Simulation summary

With PBEsol, we obtain for B2Ga2InN5 (I-4m2) a mean electron mass of 0.28 m_e. Calculations on rhombohedral Sb (R-3m) (+2% biaxial strain in the (0001) plane) with rSCAN yield a volume of 32.3 Å³/atom. As measured, unstrained Sb (R-3m) has a volume of 30.21 Å³/atom (299 K, diffraction). Calculations on RuPdGe (P4/nmm) (+3% biaxial strain in the (001) plane, other dimensions held) with PBEsol yield a density of states within about 0.2 eV of the Fermi level of 1.384 states/eV per atom and a largest spin moment on one atom of 0.000 μB. Calculations on Fe6PtCo (P4/mmm) (+1.5% biaxial strain in the (110) plane) with PBE yield a net moment of 2.31 μB/atom. With PBEsol, we obtain for As2NbSc (P-6m2) a bulk modulus of 124 GPa. With MACE-MPA-0 (machine-learned potential), we obtain for B2 cobalt monoaluminide a bulk modulus of 190 GPa. Experiment gives it a bulk modulus of 162 GPa (CsCl type). Calculations on AlGaN2 (P3m1) (+1% uniaxial strain along [1-100]) with PBE yield a volume of 11.3 Å³/atom. With PBE0@PBE, we obtain for w-boron nitride (P63mc) (-1% uniaxial strain along [0001]) a theoretical band gap of 7.28 eV. Experimentally, unstrained BN (phase not stated) has a band gap of 5.9 eV (298 K).